PBEsol gives Hf1 O8 Ti2 Zr1 in Cm a volume of 13.2 Å³ per atom.
LDA predicts that Al2 Co1 in P-3m1 (spins alternating (10-11) planes) has a volume of 13.0 Å³ per atom.
PBE predicts that As3 Ga1 In2 in I-4m2 (-0.8% biaxial strain in the (001) plane) has a volume of 27.3 Å³ per atom.
PBEsol gives rocksalt ZrN in Fm-3m (+1% uniaxial strain along [110]) a volume of 11.8 Å³ per atom. In experiments on unstrained ZrN (Fm-3m), the volume is 11.99 Å³/atom (diffraction).
PBE+D3(BJ)+U gives O4 Sn3 Zn1 in P4mm (at 3 GPa) a volume of 15.8 Å³ per atom.
PBE gives face-centered cubic Ru a volume of 13.8 Å³ per atom. As measured, Ru (P63/mmc) has a volume of 13.57 Å³/atom (diffraction).
PBEsol gives Mo1 N6 Nb2 Ru1 Ta2 in P-6 a volume of 11.1 Å³ per atom.
WC gives Sn1 Ti3 in Pm-3m a volume of 17.4 Å³ per atom.
PBEsol gives C6 Si5 Sn1 in P3m1 a volume of 11.3 Å³ per atom.
PBEsol gives B4 In1 N5 in R3m a volume of 7.5 Å³ per atom.
PBEsol gives VTaO4 in Cmmm (at 20 GPa) a volume of 10.1 Å³ per atom.
WC predicts that Hf1 O3 Sr1 in Imma (+1.5% biaxial strain in the (001) plane) has a volume of 13.8 Å³ per atom.